DFT results

Formula & Symmetry & System & experiment & Method & Remark & Result \\
\hline
Hf$_{2}$SnSe$_{6}$ & R-3, #148 & - & - & r²SCAN+D3(BJ) & - & cell volume per atom 26 A^3/atom \\
Pt$_{3}$Cu$_{4}$ & R3m, #160 & (0001)-plane biaxial strain: -2% & - & HSE06 & - & theoretical electronic band gap 0.0 eV \\
HfZr$_{2}$S$_{5}$Te & P1, #1 & ordered P1 structure with 44% unlike-atom pairs & - & B1WC & - & theoretical electronic band gap 1.5 eV \\
C$_{6}$H$_{17}$SbN$_{2}$O$_{5}$ & P-1, #2 & - & - & r²SCAN+D3(BJ) & - & cell volume per atom 8 A^3/atom \\
VGa2 & P6222 & - & - & r2SCAN & - & cell volume per atom 15 A^3/atom \\
MgV$_{3}$Fe$_{8}$ & R3m, #160 & - & - & r2SCAN & doubtful & cell volume per atom 13 A^3/atom \\
Co$_{2}$Pt$_{3}$Ni$_{2}$ & I4mm, #107 & - & - & HSE06 & doubtful: the cell isn't fully relaxed & average DOS within approximately ±0.2 eV of the Fermi level 0.388 states/eV per atom; spin polarization near E$_{F}$ -34.58 %; maximum atom-resolved spin moment 2.456 Bohr magnetons \\
CaPbHgO$_{2}$Cl$_{2}$ & Cm, #8 & - & - & rSCAN & doubtful: it includes the strain energy of another functional's geometry & E$_{form}$ -1.7 eV/atom \\
AgSbF$_{4}$ & P4/mmm, #123 & - & - & HSE06 & - & theoretical electronic band gap 3.1 eV \\
Mg$_{3}$Pd$_{4}$Cd$_{2}$ & P-3m1, #164 & - & - & HSE06 & - & average DOS within approximately ±0.2 eV of the Fermi level 0.287 states/eV per atom \\
ordered Ta$_{0.5}$Nb$_{0.5}$C & C2/m, #12 & R-3m-ordered & - & SCAN & doubtful: it includes the strain energy of another functional's geometry & ΔE relative to the Cm configuration -1.444 meV atom⁻¹ \\
GdAuOS & Cmme, #67 & - & - & SevenNet-0 (machine-learned potential) & without LO-TO splitting & ω$_{max}$(Γ) 452 cm-1 \\
LuInPbCl$_{6}$ & P312, #149 & - & - & HSE06 & - & theoretical electronic band gap 4.7 eV \\
ScIrCoB$_{2}$ & I-4m2, #119 & - & - & PBEsol & - & cell volume per atom 11 A^3/atom \\
Mg3Hg2STe4 & R3m & - & - & PET-OMat-S (machine-learned potential) & - & G$_{H}$ 12.80 GPa; VRH-averaged elastic modulus E 34.38 GPa; elastic stiffness coefficient c$_{11}$ 57.75 GPa; elastic stiffness coefficient c$_{12}$ 28.42 GPa; elastic stiffness coefficient c$_{13}$ 23.53 GPa; elastic stiffness coefficient c$_{33}$ 61.23 GPa \\
Bi$_{2}$InS$_{4}$I & C2/m, #12 & (001)-plane biaxial strain: +1.5% & - & PET-MAD-S 1.6 (machine-learned potential) & - & cell volume per atom 28 A^3/atom \\
MoCo$_{4}$Pt & F-43m, #216 & - & - & r2SCAN & doubtful; without LO-TO splitting & ω$_{max}$(Γ) 380 cm-1 \\
orthorhombic germanium(II) sulfide & Pnma, #62 & +3.6% shear deformation between [100] and [010] & - & vdW-DF2 & - & strain energy 0.620 meV atom⁻¹; shear stress τ 0.225 GPa \\
Sc$_{3}$As$_{2}$Se & P-3m1, #164 & - & - & r2SCAN & - & average DOS within approximately ±0.2 eV of the Fermi level 0.283 states/eV per atom \\
ordered RuGe$_{0.5}$Si$_{0.5}$ & P2$_{1}$, #4 & - & - & PBEsol & - & cell volume per atom 14 A^3/atom \\
LiHgPS4 & I-4 & - & - & PET-MAD-S 1.6+D3(BJ) (machine-learned potential) & without LO-TO splitting & ω$_{max}$(Γ) 535 cm-1 \\
alpha-UCdO$_{4}$ & - & (0001)-plane biaxial strain: +4.5% & unstrained UCdO4 (Cmmm): volume 14.09 Å³/atom (diffraction) & PBEsol & - & cell volume per atom 13 A^3/atom \\
Cu$_{3}$As$_{2}$O$_{8}$ & P-1, #2 & uniaxial strain ε = -0.75% along [100] & - & HSE06 & not the ground state & theoretical electronic band gap 3.3 eV \\
LaZrN$_{2}$ & R-3m, #166 & (0001)-plane biaxial strain: +0.75% & - & PET-MAD-S 1.6 (machine-learned potential) & - & strain energy 1.424 meV atom⁻¹; avg. in-plane stress (+ = tension) 2.067 GPa \\